ZrNi2Al5 (I4/mmm) was studied in DFT-r2SCAN, where its average volume per atom equals 14.5 A^3/atom.
Within DFT-r2SCAN, chromium vanadate (CrVO4) (Pnc2) is found to have an average volume per atom of 9.7 A^3/atom. In the lab, CrVO4 (Cmcm) shows a volume of 11.38 Å³/atom (diffraction).
CaMgBeN2 (P21/c) was studied in DFT-r2SCAN, where its average volume per atom equals 11.8 A^3/atom.
beta-strontium cyanamide was studied in DFT-r2SCAN, where its average volume per atom equals 17.2 A^3/atom. In the lab, SrCN2 (R-3m) shows a volume of 17.12 Å³/atom (293 K, diffraction).
germanium difluoride (GeF2) (Pnma) was studied in r2SCAN+rVV10, where its average volume per atom equals 15.1 A^3/atom. When GeF2 (P212121) is measured, the volume is 16.73 Å³/atom (diffraction).
GeS (R3m) was studied in r2SCAN+rVV10, where its average volume per atom equals 20.6 A^3/atom. When GeS (Pnma) is measured, the volume is 20.54 Å³/atom (diffraction).
Ba4Mg2Fe2O11 (Amm2) was studied in DFT-r2SCAN, where its average volume per atom equals 13.3 A^3/atom.
Within DFT-PBE, CaYMnH6 (F-43m) is found to have an average volume per atom of 9.4 A^3/atom.
Sr4Fe3HfO12 (R-3) was studied in r2SCAN+U, where its average volume per atom equals 12.1 A^3/atom.
NaLuMo2O8 (P2) was studied in DFT-r2SCAN, where its average volume per atom equals 12.3 A^3/atom.
Within DFT-r2SCAN, Rb2TlGaF6 (P21/c) (no spin) is found to have an average volume per atom of 18.1 A^3/atom.
Within DFT-PBE, Ta6Cu4Al3 (C2/m) is found to have an average volume per atom of 15.2 A^3/atom.
Within r2SCAN+rVV10, Mn2BeAs2 (P42/nmc) is found to have an average volume per atom of 17.7 A^3/atom.
Hf3CoRh2As3 (P3m1) was studied in DFT-r2SCAN, where its average volume per atom equals 17.6 A^3/atom.
Within r2SCAN+U, Cs3Fe2W9O30 (Cm) is found to have an average volume per atom of 15.3 A^3/atom.
Ta4Ir7Si6 (Im-3m) was studied in DFT-PBE, where its average volume per atom equals 15.0 A^3/atom.
LiSc2SbTe2 (P-3m1) was studied in DFT-r2SCAN, where its average volume per atom equals 26.0 A^3/atom.
Within DFT-r2SCAN, Sc(OH)F2 (Pmc21) is found to have an average volume per atom of 12.6 A^3/atom.
Ti4MoAl5 (C2/m) was studied in DFT-r2SCAN, where its average volume per atom equals 15.8 A^3/atom.
Within r2SCAN+rVV10, AgAlSiO4 (R-3m) is found to have an average volume per atom of 13.5 A^3/atom.
Within r2SCAN+rVV10, ScSCl (Pmmn) is found to have an average volume per atom of 23.0 A^3/atom.
Hf2BeP2 (P63/mmc) was studied in DFT-r2SCAN, where its average volume per atom equals 15.1 A^3/atom.
Within DFT-PBE, Cs2Hg3Sn2 (I213) is found to have an average volume per atom of 45.5 A^3/atom.
Within r2SCAN+U, Li2NiMnO4 (P2) is found to have an average volume per atom of 8.5 A^3/atom.
In2Al3F15 (P-6m2) was studied in DFT-r2SCAN, where its average volume per atom equals 18.2 A^3/atom.
Ta3Ni3BP2 (P-62m) was studied in DFT-PBE, where its average volume per atom equals 12.5 A^3/atom.
Within DFT-PBE, CoAlF6 (Fm-3m) is found to have an average volume per atom of 13.3 A^3/atom.
Within DFT-r2SCAN, Pd2PbSb (P-6m2) is found to have an average volume per atom of 21.2 A^3/atom.
Within r2SCAN+U, manganese orthosilicate (Mn2SiO4) (Fd-3m) is found to have an average volume per atom of 10.5 A^3/atom. As measured, Mn2SiO4 (Pnma) has a volume of 11.61 Å³/atom (diffraction).
Within DFT-r2SCAN, Li3CuRh4O8 (R-3m) is found to have an average volume per atom of 9.6 A^3/atom.
Within DFT-r2SCAN, SrAu2Ga2 (I4/mmm) is found to have an average volume per atom of 21.5 A^3/atom.
Within DFT-r2SCAN, W5Si3-type Cr5Si3 (no spin) is found to have an average volume per atom of 11.5 A^3/atom. When Cr5Si3 (I4/mcm) is measured, the volume is 12.18 Å³/atom (diffraction).